Computed values

## Ag2ZnSiO4 (Pc), +1.5% equibiaxial strain in (001)
revPBE0 results
theoretical smallest direct gap: 3.040 eV

## t-Se
LDA (VWN) results
theoretical smallest direct gap: 0.933 eV
experimental value: smallest direct gap 1.95 eV (at an unstated temperature)

## W3Ru (Pm-3n)
TPSS results
density of states within about 0.2 eV of the Fermi level: 1.063 states/eV per atom

## Ga4Te3Se (P3m1)
TASK results
remark: doubtful
mean electron effective mass: 0.22 electron masses

## MnGaAl2 (I4/mmm)
PBEsol results
remark: without LO-TO splitting
highest zone-center phonon frequency: 391 cm⁻¹

## V5RhZn2 (P-4m2)
SOGGA results
remark: doubtful: it includes the strain energy of another functional's geometry
formation energy: -0.14 eV per atom

## CsK2I3 (P-3m1)
PBEsol results
hole mass (harmonic mean over directions): 1.153 m_e
shear modulus (Hill average): 5.44 GPa
Young's modulus (Hill average): 14.08 GPa
elastic constant C11: 17.93 GPa
elastic constant C12: 6.28 GPa

## Ca2Al2Se5 (P-3m1)
SevenNet-l3i5+D3(BJ) (machine-learned potential) results
volume: 25.5 Å³ per atom

## Hf2TiRh3Ni2B (Amm2)
HSE06 results
formation energy: -0.89 eV per atom

## Hg6S5Se (R3m)
Stillinger-Weber (force field) results
elastic constant C44: 20.89 GPa
Poisson's ratio (Hill average): 0.342
longitudinal speed of sound in a polycrystal: 3.513 km/s
transverse speed of sound in a polycrystal: 1.724 km/s
elastic Debye temperature: 195.5 K

## TiVW2 (P4/mmm)
optB88-vdW results
density of states within about 0.2 eV of the Fermi level: 1.259 states/eV per atom
mean Fermi velocity: 4.296 10⁵ m/s

## MgHfSiO5 (Cc)
r²SCAN+D3(BJ) results
volume: 12.1 Å³ per atom

## AlVO4 (C2/m)
WC results
remark: doubtful
mean electron effective mass: 3.03 electron masses

## V5Ir (Cmmm)
r²SCAN+SOC results
formation energy: -0.36 eV per atom

## Pb2Ag2SeTeF2 (P4mm)
PBEsol results
remark: doubtful
mean electron effective mass: 0.28 electron masses

## AgZn2BO4 (I-42m)
r²SCAN results
mean electron effective mass: 0.30 electron masses

## Sr2LaBiO6 (R-3)
HISS results
lowest optical phonon at the zone centre (negative if imaginary): 99.08 cm⁻¹

## Li3Zn (P-6m2)
PBEsol results
formation energy: -0.02 eV per atom

## α-ThSi2-type LaSi2 (I41/amd)
r²SCAN results
resistivity at 300 K: 21.0 μΩ cm
experimental value: resistivity 236 μΩ cm (tetragonal)

## K2ZnSe2 (Ibam)
HSE06 results
theoretical smallest direct gap: 3.142 eV
experimental value: band gap 3.4 eV (powder, diffuse reflectance)

## LiNi2As2 (Fmmm)
r²SCAN results
volume: 15.1 Å³ per atom

## CGeSi4 (P3m1)
r²SCAN results
volume: 17.3 Å³ per atom

## As2OS2 (Cmc21)
LDA results
remark: doubtful: it includes the strain energy of another functional's geometry
formation energy: -0.47 eV per atom

## Ga3BP4 (P-4m2)
PET-MAD-S 1.6+D3(BJ) (machine-learned potential) results
volume: 17.6 Å³ per atom

## Sr4IrAu (P4/mmm)
HSE06 results
remark: doubtful: it includes the strain energy of another functional's geometry
formation energy: -0.31 eV per atom

## Ga5PAs3Sb (Imm2)
PET-OMAD-S (machine-learned potential) results
formation energy: -0.27 eV per atom

## SnS2 (R-3m), -0.8% equibiaxial strain in (0001)
HSE06+D3(BJ) results
theoretical smallest direct gap: 2.542 eV
energy relative to the unstrained cell: 1.539 meV/atom
mean in-plane stress, positive in tension: -1.435 GPa
experimental value: unstrained SnS2 (CdI2 type, P-3m1): smallest direct gap 2.88 eV (single crystal, forbidden direct transitions, optical absorption)

## Tl3NbO4 (Imm2), at a pressure of 4 GPa
r²SCAN results
remark: without LO-TO splitting
highest zone-center phonon frequency: 847 cm⁻¹

## Sc2FeRu (P4/mmm)
WC results
net magnetic moment: 0.27 μB per atom

## Y8Si5C (I-4), -1.2% equibiaxial strain in (001)
WC results
density of states within about 0.4 eV of the Fermi level: 0.422 states/eV per atom

## ScZrPd6 (P4/mmm)
r²SCAN results
formation energy: -0.89 eV per atom

## V2CuRuNi2Ga2 (C222)
HSE06 results
theoretical band gap: 0.00 eV